DFT results

MoRe (Cmmm) | DFT (PBE) | volume: 15.4 Å³ per atom
GeP, freestanding sheet, ε_biax = -1% in plane | DFT-LDA | electron affinity: 4.22 eV
EuLi2Ag3 (Cmmm) | SevenNet-0 (machine-learned potential) | lowest optical phonon at the zone centre (negative if imaginary): 49.97 cm⁻¹
TaVO4 (tantalum vanadium oxide) (No. 113), spin-polarized, FM | DFT (PBE) | net magnetic moment: 0.33 μB per atom
TiSi3O8 (No. 42), cell parameters taken from GeSi3O8 | DFT (PBE) (remark: doubtful) | mean electron effective mass: 3.95 electron masses
BaNiF4 (Cmc21), -1.5% uniaxial strain along [100] | DFT (PBEsol) | lattice constant a: 4.074 Å | lattice constant b: 14.41 Å | lattice constant c: 5.819 Å | density: 5.287 g/cm³ | mean distance to the nearest neighbour: 2.078 Å | shortest distance from Ba to its first shell of neighbours: 2.595 Å [lab value: BaNiF4 (Cmc21): a = 4.159, b = 14.492, c = 5.808 Å (296 K, diffraction, on the paper's own axes)]
GeSi3C3Sn (P3m1), at 6 GPa | r2SCAN+rVV10 | density of states within about 0.2 eV of the Fermi level: 0.201 states/eV per atom
SnSi5C6 (C2), +1.6% biaxial strain in the (100) plane | SevenNet-0 (machine-learned potential) | volume: 11.6 Å³ per atom
half-Heusler HfNiSi, (001) biaxial strain, ε = -0.75% | DFT (PBE) | lowest optical phonon at the zone centre (negative if imaginary): 238.1 cm⁻¹
CdHgSTe (No. 156) | Stillinger-Weber (force field) (remark: without LO-TO splitting) | highest zone-center phonon frequency: 328 cm⁻¹
Ba2HfZrO6 (P4/mmm), at 1.5 GPa | vdW-DF (remark: doubtful) | hole mass (harmonic mean over directions): 1.218 m_e
MoPAs (No. 36) | DFT (r2SCAN) | density of states within about 0.2 eV of the Fermi level: 0.159 states/eV per atom